Calculated properties

[r²SCAN] KGe3NbO9 (space group P-6c2): energy of formation = -2.14 eV/atom
[r²SCAN] BaVO3F (space group Pnma): volume = 14.2 Å³/atom
[HSE] ZnGaON (space group Pmn2_1): calculated least direct gap = 2.63 eV
[r2SCAN+rVV10] RbSbP2S6 (space group P21): net moment = 0.00 μB/atom
[PBE0] Ca(OH)F (space group P2_13): calculated band gap = 8.08 eV
[r²SCAN] Os2HfAl (space group Fm-3m): volume = 15.4 Å³/atom
[HSE] Hg2WTe2O8 (space group C2/c): static permittivity = 11.5
[r2SCAN+rVV10] perovskite KZnF3 (space group Pm-3m): volume = 13.1 Å³/atom; vs experiment: volume 13.29 Å³/atom (diffraction)
[r2SCAN+rVV10] KPbCl3 (space group R-3): highest vibration at Γ, without the longitudinal shift = 206 cm⁻¹, strongest Raman line between 120 and 400 cm⁻¹ = 176 cm⁻¹, scattering efficiency of the strongest Raman line between 120 and 400 cm⁻¹ = 94.1 10⁻⁹ per cm and steradian, scattering efficiency of all the Raman lines between 120 and 400 cm⁻¹, longitudinal ones aside = 306.2 10⁻⁹ per cm and steradian, share of the strongest Raman line between 120 and 400 cm⁻¹ in the spectrum's area = 20 %
[r²SCAN] Pd3HgTlSe2 (space group R-3m): energy of formation = -0.36 eV/atom
[GGA-PBEsol] rock-salt BaO: volume = 20.7 Å³/atom
[r²SCAN] B-type Ho2O3: static permittivity = 20.6; vs experiment: Ho2O3 (cubic, Ia-3): static permittivity 13.1 (bulk value)